With PET-OMat-S (machine-learned potential), we obtain for Cd1 F1 Mg1 N1 (P3m1) a volume of 16.0 Å³ per atom. Calculations on Pt1 S4 Sn1 (C2/m) (-1.5% biaxial strain in the (001) plane) with optB88-vdW yield a volume of 21.4 Å³ per atom. Calculations on C2 Hf3 N3 Zr2 (R3m) with PW91 yield a volume of 12.3 Å³ per atom. Calculations on MgCo3O4 (P3m1) with rigid-ion Morse (force field) yield a volume of 12.0 Å³ per atom. Calculations on Ni4 P3 S5 (R3) with MACE-MPA-0 (machine-learned potential) yield a volume of 14.6 Å³ per atom. Calculations on 1T-TiTe2 (P-3m1) (+3% biaxial strain in the (0001) plane) with DFT (LDA) yield a volume of 25.6 Å³ per atom. When unstrained TiTe2 (P-3m1) is measured, the volume is 26.76 Å³/atom (diffraction). With DFT (LDA), we obtain for Ag4 Ga1 La2 Pb1 (R-3m) a volume of 21.5 Å³ per atom. With DFT-r2SCAN, we obtain for delafossite LaCuO2 a volume of 18.1 Å³ per atom. Measurements on LaCuO2 (R-3m) find a volume of 18.10 Å³/atom (diffraction). With revPBE, we obtain for HfNb2O6 (C222) a volume of 24.3 Å³ per atom. Calculations on Dy1 Li1 Pd4 (F-43m) (-0.75% biaxial strain in the (001) plane) with PET-OMat-S (machine-learned potential) yield a volume of 17.8 Å³ per atom. Calculations on Ba1 Bi1 Li1 (P-62m) (-1% uniaxial strain along [0001]) with PBE+D3(BJ) yield a volume of 32.4 Å³ per atom. Calculations on coesite (silicon(IV) oxide) (C2/c) (+2.25% biaxial strain in the (001) plane) with non-SCC DFTB (tight binding) yield a volume of 11.3 Å³ per atom. In experiments on unstrained SiO2 (C2/c), the volume is 12.71 Å³/atom (diffraction). With AM05, we obtain for rhombohedral perovskite lanthanum cobaltate a volume of 10.8 Å³ per atom. As measured, LaCoO3 (Pm-3m) has a volume of 11.15 Å³/atom (diffraction). With DFT-r2SCAN, we obtain for T2-V5B2Si (+2% biaxial strain in the (001) plane) a volume of 11.4 Å³ per atom. In experiments on unstrained V5B2Si (I4/mcm), the volume is 11.38 Å³/atom (diffraction). Calculations on TiTaCu2 (Fm-3m) with MACE-MPA-0 (machine-learned potential) yield a volume of 14.6 Å³ per atom. With PET-OMat-S (machine-learned potential), we obtain for In1 N2 O1 Ta1 (C2/m) (at 3 GPa) a volume of 12.3 Å³ per atom. Calculations on O3 Pd1 Sr2 (Immm) with SevenNet-0 (machine-learned potential) yield a volume of 15.6 Å³ per atom. Experiment gives it a volume of 15.10 Å³/atom (diffraction). With DFT-PBE, we obtain for Si7C4Ge3 (Cm) a volume of 14.4 Å³ per atom. With DFT-PBEsol, we obtain for In1 Pd2 Sr2 (C2/c) (+1.5% biaxial strain in the (100) plane) a volume of 25.3 Å³ per atom. Experiment gives unstrained In1 Pd2 Sr2 (C2/c) a volume of 25.54 Å³/atom (diffraction). With DFT-r2SCAN, we obtain for wurtzite zinc monosulfide (+2.25% uniaxial strain along [0001]) a volume of 19.7 Å³ per atom. In the lab, unstrained ZnS (P63mc) shows a volume of 19.81 Å³/atom (diffraction). Calculations on HfZrCSe (R3m) (-1.2% biaxial strain in the (0001) plane) with WC yield a volume of 15.9 Å³ per atom. Calculations on S4 Sn1 Ti1 (P3m1) with DFT (LDA) yield a volume of 20.0 Å³ per atom. Calculations on Ba1 Tl2 (P6/mmm) with PET-OMat-S (machine-learned potential) yield a volume of 35.9 Å³ per atom. With MACE-MPA-0+D3(BJ) (machine-learned potential), we obtain for Al2 Ga1 O6 Sc1 (R3) a volume of 9.6 Å³ per atom. Calculations on C8 Mo3 Si5 (P3m1) (-0.75% biaxial strain in the (0001) plane) with PET-MAD-S 1.6 (machine-learned potential) yield a volume of 11.1 Å³ per atom. Calculations on Cd1 Cs4 F12 Ni3 (R-3m) with DFT-PBEsol yield a volume of 16.4 Å³ per atom. As measured, it has a volume of 16.70 Å³/atom (diffraction). Calculations on CuAl2-type Ta2Ni with EAM (force field) yield a volume of 15.4 Å³ per atom. Measurements on it find a volume of 15.69 Å³/atom (diffraction). With DFT-PBEsol, we obtain for Fe1 Ni6 Pt1 (P4/mmm) a volume of 11.1 Å³ per atom. With DFT-r2SCAN, we obtain for Hf1 Si4 Ti3 (Pmn2_1) (Pmn21 order with 40% unlike pairs) a volume of 15.3 Å³ per atom. With PBE+U, we obtain for C12 Eu2 Ir5 Y6 (C2/m) a volume of 15.6 Å³ per atom. Calculations on umangite (Cu3Se2) with DFT-r2SCAN yield a volume of 17.3 Å³ per atom. In experiments on it, the volume is 17.56 Å³/atom (diffraction). With MACE-MPA-0 (machine-learned potential), we obtain for Ca1 Hf2 O6 Sr1 (P4/mmm) a volume of 14.0 Å³ per atom.